First-principles data

Crystal  Space group  Case  Functional  Remark  Highest zone-center phonon [cm-1]  experimental value
NiInCu$_2$  I$\bar{4}$m2  -  MACE-MPA-0 (machine-learned potential)  without LO-TO splitting  210  -
Li$_2$HfWO$_6$  R$\bar{3}$  -  PBEsol  without LO-TO splitting  889  -
LaAlSi  P$\bar{6}$m2  same cell size and shape as LaAlGe  r2SCAN  without LO-TO splitting  398  unstrained LaAlSi (body-centered tetragonal, LaPtGe-type, I41md): highest zone-centre phonon = 422 cm⁻¹ (single crystal, 300 K, polarized Raman spectroscopy)
Ca$_2$OsO$_6$  P$\bar{3}$  same cell size and shape as Sr$_2$OsO$_6$  r2SCAN+D3(BJ)  without LO-TO splitting  801  -
Sr$_4$CoCuAg$_2$N$_2$  I4/mmm  -  r2SCAN  without LO-TO splitting  733  -
CsMgI$_3$  P6$_3$/mmc  -  r2SCAN  without LO-TO splitting  267  -
In3SbP3As  Amm2  -  PBEsol  without LO-TO splitting  340  -
KTlS  P3m1  -  PBEsol  without LO-TO splitting  215  -
Cs$_2$KPdCl$_5$F  Cm  -  PBEsol  without LO-TO splitting  453  -
VNi$_5$  C2/m  -  MEAM (force field)  without LO-TO splitting  443  -
Pd3In  Pm-3m  -  PET-MAD-S 1.6 (machine-learned potential)  without LO-TO splitting  194  -
AgCuAsO$_4$  I$\bar{4}$  shear strain of +1.5% between the [100] and [001] directions  PBEsol  without LO-TO splitting  740  -
δ-TaNO  -  -  r2SCAN  without LO-TO splitting  797  TaNO (P21/c): highest zone-centre phonon = 835 cm⁻¹ (powder, Raman at ambient conditions)
Ti5Pd  Cmmm  +1% uniaxial strain along [100]  MACE-MPA-0 (machine-learned potential)  without LO-TO splitting  208  -
Tl$_4$AsBi$_3$  P$\bar{4}$3m  -  r2SCAN  without LO-TO splitting  154  -
wurtzite CdSe  P63mc  -0.8% biaxial strain in the (11-20) plane  r2SCAN  without LO-TO splitting  188  -
Mg$_2$AgInS$_4$  I$\bar{4}$2m  -  PBEsol  without LO-TO splitting  343  -
La$_3$AuGa$_2$  P4/mmm  (001)-plane biaxial strain: -2.25%, cell clamped out of plane  HSE06  without LO-TO splitting  139  -
TaTiSb  P4/nmm  -  PET-MAD-S 1.6 (machine-learned potential)  without LO-TO splitting  336  -
AuGaSSe  R3m  same cell size and shape as InGaSSe  r2SCAN+D3(BJ)  without LO-TO splitting  294  -
TiPdAl  P6$_3$/mmc  -1% equibiaxial strain in (0001)  PBEsol  without LO-TO splitting  329  -
ScTiPt$_4$Al$_2$  P4/mmm  same cell size and shape as ScTiNi$_4$Al$_2$  PBEsol  without LO-TO splitting  429  -
Fe2Mn3Ni  C2/m  -  PET-OMat-S (machine-learned potential)  not the ground state; without LO-TO splitting  273  -
Ge3SSeTe4  P3m1, trigonal  -  rVV10  without LO-TO splitting  281  -